Computed values

Q: What does PBE give for a (112̄0)-oriented ordered KSnAs₀.₅Sb₀.₅ surface (P3m1, no. 156) (8.7 Å film)?
A: The average nearest-neighbor distance ⟨dNN⟩ is 2.959 Å, the film thickness t from the outermost nuclear positions is 8.050 Å and the shortest interatomic distance d_min is 2.667 Å.

Task: estimate the PBE result for Hf3CN2 (P-3m1).
Answer: density of electronic states g(E) within roughly 0.4 eV on either side of the Fermi level 0.251 states/eV per atom

Q: What does LDA give for a (112̄0)-oriented AgCrSeTe surface (R3m, no. 160) (5.6 Å film)?
A: The vacuum work function is 5.05 eV.

Measurements on Se (P3121) find a band gap of 1.85 eV (300 K).
Task: estimate the AM05 result for Se (C2, no. 5).
Answer: calculated band gap 0.26 eV

Task: estimate the PET-OMAD-S (machine-learned potential) result for the (10-10) surface of cinnabar HgTe (P3121) (13.7 Å film).
Answer: surface energy per unit area 0.29 J/m^2

Task: estimate the r²SCAN+D3(BJ) result for a V_{F}[0] center (next to 4 Ba) in tetragonal BaSnF₄ (24-atom cell).
Answer: mean radial displacement of the defect's first coordination shell (positive outward) 0.084 Å and maximum host-atom displacement 1.047 Å

Q: What does rev-vdW-DF2 give for a nanosheet of SnPtS₄ (P2/m, no. 10) (1 layer)?
A: The E_form is -0.43 eV atom⁻¹.

Task: estimate the r²SCAN+rVV10 result for Pt substituting for Ni in ThNi2 (Fd-3m) (1 in 16).
Answer: density of electronic states g(E) within roughly 0.4 eV on either side of the Fermi level 0.949 states/eV per atom

As measured, TaS2 (P63/mmc) has a work function of 5.6 eV.
Q: What does r2SCAN give for a nanosheet of 2H-TaS₂ (5 layers)?
A: The vacuum work function is 6.09 eV.

Q: What does PET-OMat-S (machine-learned potential) give for Si₆Ge₃CSn₂ (Cm, no. 8)?
A: The Voigt–Reuss–Hill shear modulus is 41.71 GPa, the VRH-averaged elastic modulus E is 104.8 GPa, the highest phonon frequency at q = 0 for the cell used in the calculation is 629.0 cm⁻¹, the Poisson's ratio from the Hill-averaged bulk and shear moduli is 0.256, the empirical Vickers hardness estimate is 6.298 GPa and the longitudinal sound speed in the polycrystalline material is 5.570 km s⁻¹.

Q: What does LDA give for the (110) surface of Ti2AgCu (P4mm) (8.9 Å film)?
A: The density of electronic states g(E) within roughly 0.2 eV on either side of the Fermi level is 0.877 states/eV per atom.

Task: estimate the PBE result for BaMn2Sb2 (I4/mmm).
Answer: calculated electronic gap between occupied and empty levels 0.079 eV